Compound; Symmetry; Case; Theory; Result; experiment
Ca₃SnF₂; Pnma; -; r²SCAN; volume 22.9 Å³ per atom; -
ordered GaSe₀.₅S₀.₅; P-3m1; -; r²SCAN+D4; static dielectric constant 8.4; -
2H-CuScO2; P63/mmc; -; r²SCAN; volume 12.7 Å³ per atom; volume = 12.77 Å³/atom (50 K, diffraction)
LaScGe2O7; C2; -; r²SCAN; computed band gap 4.66 eV; -
CaCdF4; P4/mmm; -; r²SCAN; electronic permittivity 2.41; -
LaAgOS; P4/nmm; -; r²SCAN; formation energy -2.23 eV per atom; -
MnFe₁₄Ga (021) surface; Cmmm; -; r²SCAN; surface energy 2.26 J/m²; -
TiAlGe; I4₁/amd; -; r²SCAN; computed band gap 0.00 eV; -
Sm₃CuO; Cmcm; -; r²SCAN; volume 21.6 Å³ per atom; -
monoclinic NaNiO₂; -; gap: G0W0, wavelength: 248, period: 100, width: 30, height: 150; Meep, on r²SCAN+U with the gap of VASP's G0W0 from r²SCAN; "wire-grid extinction ratio at 248 nm 15.9 dB; wire-grid transmittance at 248 nm 44 %"; -
Th₂Rh₂Hg (201) surface; P4/mbm; -; r²SCAN+rVV10; work function 3.32 eV; -
Sr2CoO3; Immm; -; r²SCAN+rVV10; volume 14.2 Å³ per atom; -
Ti₂As₃Se; P4mm; -; r²SCAN; net magnetic moment 0.00 μB per atom; -
Hf₄Al₅; I4/mmm; -; r²SCAN; computed band gap 0.00 eV; -
SrMgCl₄; I4₁/a; -; r²SCAN; computed band gap 6.02 eV; -
BaSn₂S₅; Pccn; -; r²SCAN; "density 4.27 g/cm³; energy above competing phases -1 meV/atom; cohesive energy 3.93 eV/atom"; BaSn2S5 (orthorhombic): density = 4.407 g/cm³ (single crystal, X-ray diffraction)
In5Bi3; I4/mcm; (111) surface; r²SCAN+rVV10; surface energy 0.50 J/m²; -
La₂Ni₂Zn; Immm; -; r²SCAN+rVV10; "density 7.65 g/cm³; energy above competing phases 0 meV/atom; cohesive energy 4.31 eV/atom; states at Fermi level 0.77 per eV per atom"; -
Ga2Se5; C2/m; -; HSE; "complexity factor of the holes in HSE06 5.3; hole mass in HSE06, in the lightest direction 0.22 mₑ; hole mass in HSE06, in the heaviest direction 4.36 mₑ; least vertical distance from the holes' band to the next, near its edge, in HSE06 0.43 eV; assured complexity factor of the holes in HSE06 5.3; assured density-of-states mass of the holes in HSE06 1.49 mₑ"; -
YInSe₃; Pnma; wavelength: 670, thickness: 2000, diameter: 20, bias: 3, gap: HSE06, bands: semilocal; HSE06, with r²SCAN's spin-orbit correction; computed band gap in the photodiode 1.18 eV; -
CaBi₂Se₄; R-3m; temperature: 900, carriers: electrons, doping: 19; r²SCAN; "mobility of electrons at 900 K by AMSET along the second-best axis 22 cm²/(V s); share of polar phonons in the pure crystal's scattering of electrons at 900 K 96 %; rate at which polar phonons scatter electrons in the pure crystal at 900 K 260.0 per ps; mobility with 10¹⁹ electrons per cm³ at 900 K by AMSET 15 cm²/(V s); conductivity with 10¹⁹ electrons per cm³ at 900 K by AMSET 26 S/cm; peak power factor with electrons at 900 K by AMSET along the best axis 3.6 μW/(cm K²)"; -
SrCdBiH; P4/nmm; -; r²SCAN+rVV10; volume 23.7 Å³ per atom; -
NaCl-type ThSb; -; -; r²SCAN+rVV10, with independent particles; "film's extinction coefficient k at 193 nm 3.12; film's refractive index n at 193 nm 1.21; thickness for an optical density of 3 at 193 nm 35 nm"; -
Fe₂Ni (131) surface; Cmcm; -; r²SCAN; work function 4.76 eV; -
Pr3Pd4Ge4; Immm; (112) surface; r²SCAN; work function 3.74 eV; -
ZnTe; F-43m; -; r²SCANh; "electronic permittivity 7.38; lowest optical vibration at Γ 177 cm⁻¹; highest vibration at Γ, with the longitudinal shift 206 cm⁻¹"; electronic permittivity = 7.3 (optical dielectric constant)
LiTaO₂; P6₃/mmc; -; r²SCAN with spin-orbit coupling; "spin splitting at the valence edge in r2SCAN 0.000 meV; linear coefficient of the valence edge's spin splitting in r2SCAN 0.00 eV Å; share of Rashba's pattern in the valence edge's spins in r2SCAN 0.00 %; spin splitting at the conduction edge in r2SCAN 0.000 meV; linear coefficient of the conduction edge's spin splitting in r2SCAN 0.00 eV Å"; -
Zr₃Ag₄Zn₂ (130) surface; Cccm; -; r²SCAN+rVV10; work function 4.78 eV; -
Sc₃ZnC; Imma; -; r²SCAN; net magnetic moment 0.00 μB per atom; -
KLiSi₂O₅ (100) surface; P2₁; -; r²SCAN; surface energy 0.47 J/m²; -
Rb₂AlF₅ (111) surface; P4/mmm; -; r²SCAN; surface energy 0.34 J/m²; -
Y4HgTe3; Cmmm; -; r²SCAN+rVV10; formation energy -1.35 eV per atom; -